First-principles data

tetragonal AlNi<sub>4</sub>Y<sub>2</sub>Si<sub>3</sub>(100) slab (space group P-4m2, #115), spin polarization neglected by DFT (r2SCAN) => surface energy 1.83 J/m2
orthorhombic Ag<sub>2</sub>SiTe<sub>2</sub>Se (space group Cmc2<sub>1</sub>, #36) by DFT (r2SCAN) => density 5.63 g/cm³, energy above competing phases 62 meV/atom, cohesive energy 3.07 eV/atom
cubic Rh<sub>2</sub>CdO<sub>4</sub> (space group Fd-3m, #227) by DFT (r2SCAN) => net moment 0.00 μB/atom
orthorhombic PbIn<sub>3</sub>Cs (space group Cmcm, #63) by r2SCAN+rVV10 => energy of formation -0.23 eV/atom
monoclinic Ti<sub>6</sub>CSe<sub>2</sub>(40-1) slab (space group C2/m, #12) by DFT (r2SCAN) => surface energy 1.58 J/m2
orthorhombic Co<sub>2</sub>Hf<sub>3</sub>Si<sub>3</sub> (space group Cmcm, #63) by DFT (r2SCAN) => calculated band gap 0.00 eV
trigonal Hf<sub>3</sub>Sc<sub>2</sub>N<sub>4</sub> (space group P-3m1, #164) by DFT (r2SCAN) => volume 12.8 Å³/atom
ScTe2 (space group Immm) by r2SCAN+rVV10 => energy of formation -1.15 eV/atom
M'-YTaO4 (space group P2/c) by DFT (r2SCAN) => energy of formation -3.56 eV/atom; vs measured: formation enthalpy = -2067 kJ/mol (M' monoclinic, powder, 298 K, oxide melt solution calorimetry with literature oxide enthalpies)
Mg2GeO4 (space group Pnma) by DFT (r2SCAN) => energy of formation -2.55 eV/atom
ScAsS (space group Pnma) by r2SCAN+rVV10 => energy of formation -1.56 eV/atom
hexagonal AgSrP (space group P6<sub>3</sub>/mmc, #194) by DD-RSH-CAM with spin-orbit coupling => calculated excess of the least direct gap over the band gap by DD-RSH-CAM 0.00 eV
monoclinic Sc<sub>3</sub>Te<sub>2</sub>Se<sub>2</sub> (space group C2/m, #12) by DFT (r2SCAN) => bulk modulus 54 GPa
orthorhombic Sr<sub>4</sub>CN<sub>4</sub> (space group Pnma, #62) by DFT (r2SCAN) => shear modulus 21 GPa, Young's modulus 55 GPa
chalcopyrite silver thioaluminate, temperature: 300 by PET-MAD, anharmonic (SCPH), on a structure that the potential relaxed and DFT didn't => anharmonicity σ, without zero-point motion, at 300 K by SCPH in a learned potential 0.25
NaNi4(CO3)3(OH)3·3H2O (space group P63) by r2SCAN+U (remark: without LO-TO splitting) => top optical phonon 3732 cm-1